Computed values

BaLa2Se4 [Fd-3m]
functional: DFT-PBEsol
remark: without LO-TO splitting
highest zone-center phonon: 181 cm⁻¹

tetragonal NiPtTiZn [#119]
functional: DFT-PBEsol
resistivity times mean free path, ρλ (mean over directions): 58.02 10⁻¹⁶ Ω m²
resistivity times mean free path, ρλ (in the basal plane): 54.33 10⁻¹⁶ Ω m²
resistivity times mean free path, ρλ (along c): 67.12 10⁻¹⁶ Ω m²
Poisson's ratio (Hill average): 0.349

monoclinic Al4As4Ga2NP [#8], +3% shear strain between [001] and [010]
functional: DFT-HSE06
remark: without LO-TO splitting
highest zone-center phonon: 621 cm⁻¹

trigonal GeLa3S2 [#164]
functional: r2SCAN+D3(BJ)-ATM+SOC
volume: 27.3 Å³ per atom

orthorhombic BrCs2H3K2 [#47]
functional: vdW-DF3-opt2
highest zone-centre vibration of the computed cell: 698.5 cm⁻¹

MgZn2SSe2 [Cm]
functional: DFT-PBEsol
electron effective mass: 0.15 electron masses

hexagonal AlGeLa [#187]
functional: vdW-DF3-opt1
theoretical band gap: 0.00 eV
measured: AlGeLa (body-centred tetragonal, LaPtSi type, I41md): band gap = 0 eV (metallic, no gap)

monoclinic ordered TaNbVAs0.5P2.5 [#8]
functional: DFT-HSE06
density of states within about 0.4 eV of the Fermi level: 0.212 states/eV per atom

Zr6AgIn [Pm-3]
functional: vdW-DF-cx
theoretical band gap: 0.00 eV

cubic boron nitride (BN) [#216], +1.5% shear strain between [110] and [001]
functional: DFT-HSE06
theoretical band gap: 5.88 eV
measured: unstrained BN (cubic, F-43m): band gap = 6.0 eV (uncertainty 0.5 eV, X-ray emission spectra)

AgAlO2 [P63/mmc]
functional: DFT-PBEsol
mean lattice thermal conductivity at 300 K: 42.10 W/(m K)
lattice thermal conductivity across the c axis at 300 K: 46.20 W/(m K)
lattice thermal conductivity along the c axis at 300 K: 33.90 W/(m K)
mean lattice thermal conductivity at 300 K with a single isotope of each element: 42.63 W/(m K)

tetragonal P3SiTa2 [#115], on the lattice of Hf2SiP3
functional: DFT-r2SCAN
phonon-limited resistivity at 300 K: 45.4 μΩ cm

cubic CGa2Sc6 [#225]
functional: PET-OMAD-S (machine-learned potential)
shear modulus (Hill average): 53.43 GPa
Young's modulus (Hill average): 129.3 GPa
elastic constant C11: 132.7 GPa
elastic constant C12: 44.92 GPa
elastic constant C44: 60.92 GPa
Poisson's ratio (Hill average): 0.210

IO2F [Cc]
functional: r2SCAN+D3(BJ)
remark: doubtful: it relaxed to a cell whose proportions differ from the given one's by over 8%
volume: 15.6 Å³ per atom

monoclinic AsHf4PTe4 [#12]
functional: rev-vdW-DF2
theoretical band gap: 0.00 eV

orthorhombic ordered In0.75Ga0.25P0.75As0.25 [#38]
functional: PET-MAD-S 1.6 (machine-learned potential)
mean lattice thermal conductivity at 300 K: 29.00 W/(m K)
mean lattice thermal conductivity at 300 K with a single isotope of each element: 29.20 W/(m K)

rhombohedral CrNY2 [#166]
functional: DFT-PBEsol
density of states within about 0.2 eV of the Fermi level: 0.755 states/eV per atom
mean Fermi velocity: 2.617 10⁵ m/s
spin polarisation near the Fermi level: 13.84 %
shear modulus (Hill average): 42.91 GPa
Young's modulus (Hill average): 102.6 GPa
elastic constant C11: 163.0 GPa

tetragonal germanium disulfide (GeS2) [#122], +1.2% biaxial strain in the (110) plane
functional: HISS
volume: 24.3 Å³ per atom
measured: unstrained GeS2 (I-42d): volume = 22.88 Å³/atom (diffraction)

tetragonal CaMg2Pt2 [#139]
functional: SCAN
volume: 20.1 Å³ per atom

tetragonal CdCsNaSe2 [#119]
functional: PET-OMat-S (machine-learned potential)
remark: without LO-TO splitting
highest zone-center phonon: 226 cm⁻¹

monoclinic AlLiMg2Se4 [#8]
functional: DFT-r2SCAN
density: 3.337 g/cm³
mean distance to the nearest neighbour: 2.442 Å
lattice constant a: 15.07 Å
lattice constant b: 4.080 Å
lattice constant c: 7.274 Å
β of the conventional cell: 117.6 °

monoclinic Pt3S2Se3Te [#8], -1% uniaxial strain along [010]
functional: r2SCAN+rVV10
energy relative to the unstrained cell: 0.823 meV/atom
uniaxial stress, positive in tension: -1.211 GPa

hexagonal aluminum diboride (AlB2) [#191], +1% uniaxial strain along [0001]
functional: DFT (LDA)
remark: without LO-TO splitting
highest zone-center phonon: 1004 cm⁻¹
measured: unstrained AlB2 (hexagonal AlB2-type, P6/mmm): highest zone-centre phonon = 980 cm⁻¹ (Raman scattering)

tetragonal In6Ni [#123]
functional: DFT-PBEsol
volume: 22.8 Å³ per atom

monoclinic bismuth selenide (Bi2Se3) [#11], -1.5% biaxial strain in the (100) plane
functional: BLYP
theoretical smallest direct gap: 1.167 eV
measured: unstrained Bi2Se3 (rhombohedral, R-3m): band gap = 0.3 eV (single crystal)

orthorhombic GeO6Sn2Sr [#44]
functional: DFT-PBEsol
density: 6.303 g/cm³
mean distance to the nearest neighbour: 2.093 Å
lattice constant a: 5.629 Å
lattice constant b: 7.840 Å
lattice constant c: 5.895 Å
mean distance from the Ge site to its 5 nearest neighbours: 2.315 Å

SnCo3Ge2 [P6/mmm]
functional: DFT-HSE06
formation energy: 0.03 eV per atom

rhombohedral AsBa3Be3H3P2 [#146]
functional: SCAN+rVV10
electron effective mass: 0.87 electron masses

tetragonal C2Hf2NZr [#107]
functional: DFT-PBEsol
density of states within about 0.2 eV of the Fermi level: 0.211 states/eV per atom
shear modulus (Hill average): 195.9 GPa
Young's modulus (Hill average): 468.6 GPa
elastic constant C11: 507.5 GPa
elastic constant C12: 155.1 GPa
elastic constant C13: 108.1 GPa

rhombohedral As2Ga2In5P5 [#160], at 1 GPa
functional: DD-RSH-CAM
theoretical band gap: 0.96 eV

hexagonal Be5Ti [#191]
functional: DFT (LDA)
elastic constant C33: 317.6 GPa
elastic constant C44: 176.1 GPa
Poisson's ratio (Hill average): 0.119
longitudinal speed of sound in a polycrystal: 10.72 km/s
transverse speed of sound in a polycrystal: 7.049 km/s
elastic Debye temperature: 1105 K

tetragonal AlScZr2 [#99]
functional: AM05
density of states within about 0.2 eV of the Fermi level: 0.956 states/eV per atom
mean Fermi velocity: 2.825 10⁵ m/s